Calculated properties

Formula  Space group  Case  Functional  Remark  Result  lab value
V2NbGa2  P4/mbm  -0.8% uniaxial deformation along [110]  HSE06  -  near-Fermi-level density of states (DOS, window half-width ≈ 0.2 eV) 0.353 states/eV per atom; total energy per atom referenced to zero strain 0.749 meV atom⁻¹; tension-positive uniaxial stress -2.006 GPa  -
Sr2CaGa2P4  P1  -  vdW-DF2  -  calculated direct band gap 1.155 eV  -
Cs2Pb2AsP  R3m  -  r²SCAN+rVV10  -  hole eff. mass (directional harmonic avg.) 0.451 mₑ  -
Ba4Ga  I4/m  -  r²SCAN  -  K_0 11 GPa  -
IrPt2PdSi4  Pm  -  BLYP  -  near-Fermi-level density of states (DOS, window half-width ≈ 0.2 eV) 0.237 states/eV per atom  -
Cu4Ge2TeSSe4  Cm  -3% isotropic strain within the (010) plane  HSE06  -  calculated direct band gap 1.010 eV; total energy per atom referenced to zero strain 14.62 meV atom⁻¹; mean in-plane normal stress in the tension-positive convention -3.398 GPa  -
Li3MgO  Pm-3m  -  HSEsol+SOC  -  ν (Hill average) 0.333; v_L (polycrystal) 6.287 km s⁻¹; S-wave velocity of the polycrystalline material 3.149 km s⁻¹; elastic-constant Debye temperature T_D 441.8 K  -
ZnIn4P4Se  R3m  -  LDA  -  hole eff. mass (directional harmonic avg.) 0.132 mₑ  -
Co4IrNiAl6  P4mm  -  PBEsol  -  V/N 12 Å^3/atom  -
Cu2PtAl3  P4/mmm  -  PBEsol  without LO-TO splitting  top zone-centre optical mode 346 cm^-1  -
Cu2GeSe3  Cc  -0.5% uniaxial deformation along [100]  HSE06  -  calculated bandgap 0.4 eV  unstrained Cu2GeSe3 (Cc): band gap 0.81 eV (300 K, optical absorption edge)
ordered Zn0.5Cd0.5O2  P21/c  -  HSE06  -  calculated bandgap 3.8 eV  -
Ti3NbMn4  Pmmm  -  PET-OMat-S (machine-learned potential)  -  min. optical phonon freq. at Γ (imag. as negative) 112.0 cm^-1  -
ScGa2Al2  I4/mmm  -  revTPSS  -  V/N 18 Å^3/atom  -
TaAs2  C2/m  -  AM05  doubtful: it includes the strain energy of another functional's geometry  E_f -0.5 eV atom⁻¹  -
LaPt2Ga2  P4/nmm  -  r²SCAN  -  volumetric mass density 11.37 g/cm³; average nearest-neighbor distance ⟨d_NN⟩ 2.677 Å; lattice parameter a 4.358 Å; unit-cell parameter c 10.28 Å; average distance from the Ga site to its first coordination shell 2.544 Å  -
8H-ZnS  -  -1.2% isotropic strain within the (11-20) plane  LDA  -  conduction-band effective mass 0.16 mₑ  unstrained ZnS (hexagonal (C6v)): electron mass 0.28 m_e (single crystal)
In4Te2SeS  R3m  -  rev-vdW-DF2  -  V/N 33 Å^3/atom  -
AgCuIn2  P-6m2  on the lattice of PdCuIn2  HSE06  -  calculated bandgap 0.0 eV  -
KLiZn3O4  Cm  +0.5% biaxial strain in the (001) plane  LDA  doubtful: the differences between the cells may be largely numerical noise or rounding  conduction-band effective mass 0.29 mₑ  -
MgCdSSe  R3m  on the lattice of MgZnSSe  r²SCAN+SOC  -  hole eff. mass (directional harmonic avg.) 0.455 mₑ  -
Al2InGaSe2S2  Cm  Cm order with 67% unlike pairs  r²SCANh  doubtful: it includes the strain energy of another functional's geometry  energy difference ΔE with respect to the Cm arrangement having 0% dissimilar-atom pairs -8.521 meV atom⁻¹  -
BeZn5Te6  P3m1  -  r²SCAN  -  E_f -0.5 eV atom⁻¹  -
Ga5Al2As4Sb3  R3m  -  r²SCAN  -  E_f -0.3 eV atom⁻¹  -